[HSE06] full-Heusler Rh2MnSn: spin moment of Rh = 0.49 μB, spin moment of Mn = 4.22 μB
[BLYP] B6O in R-3m: lattice constant a = 5.415 Å, lattice constant c = 12.386 Å [experiment: a = 5.367, c = 12.325 Å]
[PBE0] SmPd2Al3 in #191: volume = 18 Å³ per atom [experiment: volume = 17.76 Å³/atom (diffraction)]
[HSEsol] UN in #225: volume = 15 Å³ per atom [experiment: volume = 14.62 Å³/atom (diffraction)]
[BLYP] MnPd in #221 (remark: in its own antiferromagnetic order): net moment = 0.0 μB per atom
[r2SCAN] CsCl-type TiFe: lattice constant a = 2.938 Å [experiment: a = 2.979 Å]
[HSE06] ThOSe in #129: lattice constant a = 4.016 Å, lattice constant c = 7.052 Å [experiment: a = 4.018, c = 7.02 Å (single crystal, 100 K, single-crystal X-ray diffraction)]
[optB88-vdW] spinel MgCr2O4: energy of formation = -2.5 eV per atom [experiment: formation enthalpy = -1777.8 kJ/mol, or -2.6322 eV/atom (spinel, 298 K)]